Benchmark for C26H16 (P-1)

Volume. Calculations give 8.9 Å³/atom with r²SCAN+D3(BJ) and 8.984 Å³/atom with rVV10. In the lab it is 9.28 Å³/atom (123 K, diffraction).

Band gap. Calculations give 0.51 eV with r²SCANh, 0.47 eV with HSE06+D3(BJ) and 0.89 eV with SCC-DFTB+LJ (tight binding). In the lab it is 1.4 eV (optical gap, lowest singlet exciton).